We ran r2SCAN+rVV10 on Rb₂DyYTe₄ (space group P2/m, monoclinic) and found that its mean atomic volume is 36.7 A^3/atom.
We ran r2SCAN+rVV10 on KPb₂LaSe₄ (space group P2/m, monoclinic) and found that its mean atomic volume is 29.9 A^3/atom.
When FeNi2Cu (space group P4/mmm) is calculated with r2SCAN meta-GGA, the mean atomic volume is 11.1 A^3/atom.
When BaAg₅S₄ (space group P-1, triclinic) is calculated with r2SCAN+rVV10, the mean atomic volume is 24.9 A^3/atom.
We ran r2SCAN meta-GGA on BeAsH (space group Pmc21) and found that its mean atomic volume is 13.0 A^3/atom.
We ran r2SCAN meta-GGA on La₂MnCuAs₂O₂ (space group P-4m2, tetragonal) and found that its mean atomic volume is 18.6 A^3/atom.
When Ga₂NpCl₆ (space group P4₂/mnm, tetragonal) is calculated with r2SCAN+U, the mean atomic volume is 32.5 A^3/atom.
When Ti₂FeRu (space group Fm-3m, cubic) is calculated with r2SCAN meta-GGA, the mean atomic volume is 13.6 A^3/atom.
When Sr₂Au₃Sb (space group Fmmm, orthorhombic) is calculated with r2SCAN meta-GGA, the mean atomic volume is 26.9 A^3/atom.
When YPt₂Zn (space group Pnma, orthorhombic) is calculated with r2SCAN meta-GGA, the mean atomic volume is 18.0 A^3/atom.
We ran r2SCAN meta-GGA on Sr₅Ru₄O₁₅ (space group P-3c1, trigonal) and found that its mean atomic volume is 12.5 A^3/atom.
When Na₂Ga₂GeO₆ (space group C2/m, monoclinic) is calculated with r2SCAN meta-GGA, the mean atomic volume is 11.0 A^3/atom.
We ran r2SCAN meta-GGA on AuIn2S3Cl (space group R-3m) and found that its mean atomic volume is 23.3 A^3/atom.
We ran r2SCAN meta-GGA on Ag3Au4Ge (space group I4/mmm) and found that its mean atomic volume is 17.5 A^3/atom.
We ran r2SCAN meta-GGA on Hf₅Zr₅Sb₆ (space group Amm2, orthorhombic) and found that its mean atomic volume is 22.1 A^3/atom.
We ran r2SCAN meta-GGA on SiO2 (space group Cm) and found that its mean atomic volume is 18.8 A^3/atom. Measurements on SiO2 (Cm) find a volume of 18.43 Å³/atom (298 K, diffraction).
We ran r2SCAN meta-GGA on Ag3Cd2PuO6 (space group C2/m) and found that its mean atomic volume is 15.8 A^3/atom.
We ran r2SCAN meta-GGA on Li₂CeCu₂S₄ (space group C2/m, monoclinic) and found that its mean atomic volume is 18.9 A^3/atom.
We ran r2SCAN meta-GGA on NaCa3RhO6 (space group R-3c) and found that its mean atomic volume is 12.3 A^3/atom.
We ran r2SCAN+rVV10 on UI₃Cl (space group C2/m, monoclinic) and found that its mean atomic volume is 38.3 A^3/atom.
When Mg3Ni4Sn2 (space group P-3m1) is calculated with r2SCAN meta-GGA, the mean atomic volume is 14.8 A^3/atom.
When Na₅P₃O₁₀ (space group C2/c, monoclinic) is calculated with r2SCAN meta-GGA, the mean atomic volume is 12.8 A^3/atom. When Na5P3O10 (C2/c) is measured, the volume is 13.08 Å³/atom (diffraction).
We ran r2SCAN+rVV10 on KTlIn2I8 (space group I-4m2) and found that its mean atomic volume is 48.8 A^3/atom.
When SrCo₄Ge₆ (space group I-42m, tetragonal) is calculated with r2SCAN meta-GGA, the mean atomic volume is 15.5 A^3/atom.
We ran r2SCAN meta-GGA on La₅Ir₂Sn₂ (space group Cmce, orthorhombic) and found that its mean atomic volume is 29.8 A^3/atom.
When Si2Te3S (space group Cm) is calculated with r2SCAN+rVV10, the mean atomic volume is 32.9 A^3/atom.
When C14H16NiO2P2Se4 (space group P-1) is calculated with r2SCAN+rVV10, the mean atomic volume is 11.7 A^3/atom. Measurements on it find a volume of 12.31 Å³/atom (125 K, diffraction).
We ran r2SCAN+rVV10 on CuInGa₄Se₈ (space group P-42m, tetragonal) and found that its mean atomic volume is 24.1 A^3/atom.
When RbAgUTe₃ (space group Cmcm, orthorhombic) is calculated with r2SCAN+rVV10, the mean atomic volume is 33.9 A^3/atom.
When Li₂NiH₅ (space group Cmcm, orthorhombic) is calculated with r2SCAN meta-GGA, the mean atomic volume is 8.0 A^3/atom.
We ran r2SCAN+rVV10 on RbSn3As3 (space group Pnma) and found that its mean atomic volume is 29.9 A^3/atom.
When Sr₂Rh₂Cu₃ (space group C2/m, monoclinic) is calculated with r2SCAN meta-GGA, the mean atomic volume is 19.8 A^3/atom.